Computed values

Ti2Ge (space group P4/nmm, tetragonal) by r2SCAN => max. atomic moment 0.65 μB, magnetisation μ0M 0.00 T, magnitude of the spin polarisation P at the Fermi energy 0.00 %, energy of the lowest non-ferromagnetic order relative to the ferromagnetic state -7 meV per magnetic atom
SnNi2Se2 (space group I4/mmm, tetragonal) by r2SCAN+rVV10 => max. atomic moment 0.52 μB, magnetisation μ0M 0.14 T, magnitude of the spin polarisation P at the Fermi energy 19 %, energy of the lowest non-ferromagnetic order relative to the ferromagnetic state 13 meV per magnetic atom
AlThBa (space group R-3m, rhombohedral) by r2SCAN+rVV10 => max. atomic moment 0.15 μB, magnetisation μ0M 0.00 T, magnitude of the spin polarisation P at the Fermi energy 0.00 %, energy of the lowest non-ferromagnetic order relative to the ferromagnetic state -6 meV per magnetic atom
SrTh5Sb3 (space group Pm) by r2SCAN+rVV10 => max. atomic moment 0.15 μB, magnetisation μ0M 0.01 T, magnitude of the spin polarisation P at the Fermi energy 3 %, energy of the lowest non-ferromagnetic order relative to the ferromagnetic state 30 meV per magnetic atom
MnAg5Sb2 (space group Pmm2) by r2SCAN => max. atomic moment 4.24 μB, magnetisation μ0M 0.00 T, magnitude of the spin polarisation P at the Fermi energy 0.00 %, energy of the lowest non-ferromagnetic order relative to the ferromagnetic state -56 meV per magnetic atom
spinel Rh2CoO4 by r2SCAN+U => max. atomic moment 2.48 μB, magnetisation μ0M 0.00 T, energy of the lowest non-ferromagnetic order relative to the ferromagnetic state -6 meV per magnetic atom; vs lab value: ordered moment 3.11 μB (for Co, at 4 K, by neutron diffraction, on a powder)
Ru3Ge (space group P63/mmc) by r2SCAN => max. atomic moment 0.67 μB, magnetisation μ0M 0.44 T, magnitude of the spin polarisation P at the Fermi energy 30 %, energy of the lowest non-ferromagnetic order relative to the ferromagnetic state 27 meV per magnetic atom
CrTa3C4 (space group Pm-3m, cubic) by r2SCAN (remark: the magnetic order is undecided) => max. atomic moment 2.25 μB, magnetisation μ0M 0.31 T, magnitude of the spin polarisation P at the Fermi energy 5 %, energy of the lowest non-ferromagnetic order relative to the ferromagnetic state 6 meV per magnetic atom
V2Ni2AgNaO8 (space group P2_1/m, monoclinic) by r2SCAN+rVV10 => max. atomic moment 1.62 μB, magnetisation μ0M 0.00 T, energy of the lowest non-ferromagnetic order relative to the ferromagnetic state -6 meV per magnetic atom
Lu2Nb3N (space group P4/nmm) by r2SCAN => max. atomic moment 0.08 μB, magnetisation μ0M 0.02 T, magnitude of the spin polarisation P at the Fermi energy 2 %
Ti2GeSe (space group Pmma, orthorhombic) by r2SCAN+rVV10 => max. atomic moment 0.74 μB, magnetisation μ0M 0.00 T, magnitude of the spin polarisation P at the Fermi energy 0.00 %, energy of the lowest non-ferromagnetic order relative to the ferromagnetic state -41 meV per magnetic atom
WNb15Ni8O48 (space group P1, triclinic) by r2SCAN+U (remark: the magnetic order is undecided) => max. atomic moment 1.71 μB, magnetisation μ0M 0.04 T, energy of the lowest non-ferromagnetic order relative to the ferromagnetic state -4 meV per magnetic atom
GdCe2Rb5S8 (space group C2/m, monoclinic) by r2SCAN+rVV10 (remark: the magnetic order is undecided) => max. atomic moment 6.98 μB, magnetisation μ0M 0.17 T, energy of the lowest non-ferromagnetic order relative to the ferromagnetic state 0.0 meV per magnetic atom
RuCrLa2O6 (space group P2_1/c, monoclinic) by r2SCAN => max. atomic moment 2.33 μB, magnetisation μ0M 0.19 T, energy of the lowest non-ferromagnetic order relative to the ferromagnetic state -27 meV per magnetic atom
TaAc6O12 (space group R-3, rhombohedral) by r2SCAN => max. atomic moment 0.15 μB, magnetisation μ0M 0.03 T, magnitude of the spin polarisation P at the Fermi energy 98 %, energy of the lowest non-ferromagnetic order relative to the ferromagnetic state 8 meV per magnetic atom
Fe10Ga4Te3 (space group P63/m) by r2SCAN => max. atomic moment 2.73 μB, magnetisation μ0M 1.13 T, magnitude of the spin polarisation P at the Fermi energy 19 %, energy of the lowest non-ferromagnetic order relative to the ferromagnetic state 33 meV per magnetic atom